A (102)-oriented surface of Mo-Ni compound MoNi [P4/nmm] (spin-unpolarized) was studied in r2SCAN meta-GGA, where its work function Φ equals 4.9 eV. Sc4Zr5S9 (scandium zirconium sulfide) [P-6m2] was studied in r2SCAN+rVV10, where its mass density equals 4.84 g/cc, its energy above the lowest-energy combination of other phases equals 19 meV per atom and its DOS at EF equals 0.24 per eV per atom. Within r2SCAN+rVV10, In2TeSe5 [P1] is found to have a mean atomic volume of 30 Å³/atom. Within r2SCAN+rVV10, In4Bi3Sb [I-42m] is found to have a magnetic moment per atom of 0.0 Bohr magnetons per atom. Within r2SCAN+U, BaSrTiF6 [P21/m] is found to have a calculated lowest direct bandgap of 1.40 eV. manganese(III) fluoride [C2/c] was studied in HSE06 hybrid DFT, where its mean atomic volume equals 14 Å³/atom. Measurements on it find a volume of 12.55 Å³/atom (diffraction). zinc gallium telluride [I-42m] was studied in r2SCAN+rVV10, where its bulk modulus equals 39 GPa. Measurements on ZnGa2Te4 (alloy, I-42m) find a bulk modulus of 39.8 GPa (295 K, diamond-anvil X-ray diffraction to 12.1 GPa). ScTiMn3Ge (scandium titanium manganese germanide) [P63mc] (j: 1.0, double counting: fixed, bands: pbesol, kelvin: 600) was studied in PBEsol+DMFT at 600 K with J = 1 eV and a fixed double counting, paramagnetic, where its paramagnetic DMFT band gap equals 0.0 eV, its DMFT quasiparticle mass enhancement m*/mb equals 2.70, its γ_DMFT per f.u. equals 31.8 mJ/(mol K²), its max. long-lived local moment mz (DMFT, PM phase) equals 1.34 Bohr magnetons and its largest equal-time local moment ⟨m_z²⟩^(1/2) from dynamical mean-field theory (DMFT) equals 2.52 Bohr magnetons. Within r2SCAN meta-GGA, the Fe-Al compound Fe7Al [Im-3m] is found to have a mean atomic volume of 12 Å³/atom. Within r2SCAN+rVV10, VIn2AsSe6 [P21/m] (remark: the magnetic order is undecided) is found to have a magnetic moment per atom of 0.2 Bohr magnetons per atom. Within r2SCAN meta-GGA, CuMnFeO3 (copper manganese iron oxide) [P21/m] is found to have a magnetic moment per atom of 0.0 Bohr magnetons per atom. Bi2CuInO6 (bismuth copper indium oxide) [P1] was studied in r2SCAN+rVV10, where its magnetic moment per atom equals 0.0 Bohr magnetons per atom. Within r2SCAN+U, Ni3Si4O14 [P-1] is found to have a mass density of 3.69 g/cc. Within r2SCAN meta-GGA, MoMn2C (molybdenum manganese carbide) [Cmcm] is found to have a mass density of 8.16 g/cc, an energy above the lowest-energy combination of other phases of 141 meV per atom, an atomisation energy per atom of 4.88 eV/atom and a DOS at EF of 0.61 per eV per atom. GaV2O5 (gallium vanadium oxide) [C2/c] was studied in r2SCAN+U, where its mean atomic volume equals 12 Å³/atom. Within r2SCAN meta-GGA, Hf2SiN4 [Imma] is found to have a mass density of 9.06 g/cc, an energy above the lowest-energy combination of other phases of 136 meV per atom and an atomisation energy per atom of 6.76 eV/atom.